Computed values

crystal & symmetry & theory & V/N [A^3/atom] & experimental value \\
\hline
AgGa6Br6Cl5 & P1 & rev-vdW-DF2 & 28.7 & - \\
Zn2NCl & P-3m1 & r2SCAN+D4 & 15.9 & - \\
Ti8Pt8Si7As & F-43m & PBEsol & 16.7 & - \\
InAl(BO3)2 & R-3 & r2SCAN & 9.1 & - \\
PbTe & P6_3/mmc & r2SCAN+rVV10 & 42.4 & PbTe (Fm-3m): volume 33.73 Å³/atom (diffraction) \\
LiZn2InO4 & I4/mmm & r2SCAN & 10.1 & - \\
Nb2Ni3Si & P6_3/mmc & PBEsol & 12.7 & - \\
AgSbSe2 & P4/mmm & r2SCAN+rVV10 & 23.2 & - \\
Y4N2Te3 & P2_1/c & r2SCAN & 26.2 & - \\
Zn23N16 & P1 & r2SCAN & 11.6 & - \\
Lu3TaO7 & C222_1 & r2SCAN & 12.8 & - \\
full-Heusler Co2TaSi & - & r2SCAN & 12.5 & - \\
RhCu9Al8 & P-3m1 & r2SCAN & 12.8 & - \\
ThTaMoO6 & Pc & r2SCAN+U+rVV10 & 13.7 & - \\
Sr15AcBiHf15O48 & P1 & r2SCAN0 & 13.7 & - \\
Ti4C3 & Pm-3m & r2SCAN & 11.4 & - \\
Ti3CO3 & P2_1/m & r2SCAN & 10.6 & - \\
LiCu2Cd4Ga3S10 & C2 & r2SCAN & 21.4 & - \\
Fe2PdAu & Pmma & r2SCAN & 14.3 & - \\
Cs(H2S)(SeH) & Pnma & HSE06 & 24.4 & - \\
NaLiSiB3 & R-3m & r2SCAN & 13.9 & - \\
In2P2Se3S5 & Cm & HSE06+D3 & 22.9 & - \\
Cu2BeSiTeSe3 & Pc & HSEsol & 20.5 & - \\
VReFeSi & F-43m & r2SCAN & 12.2 & - \\
Sr3Ru2O7 & Ccce & r2SCAN & 13.1 & Sr3Ru2O7 (I4/mmm): volume 12.96 Å³/atom (diffraction) \\
LaN4 & I4_1/amd & r2SCAN+rVV10 & 19.0 & - \\
YBO3 & R-3c & HSE06 & 11.9 & YBO3 (Cmcm): volume 10.89 Å³/atom (diffraction) \\
Pd4Be3Si & Im-3m & r2SCAN & 11.9 & - \\
Mo2Pd & P2_1/m & r2SCAN & 15.3 & - \\
Na3Sr2SbO6 & Fddd & r2SCAN & 13.8 & - \\
Ba3PtTe2 & Fddd & r2SCAN & 40.1 & - \\
SrSnF6 & P-31c & rev-vdW-DF2 & 17.2 & - \\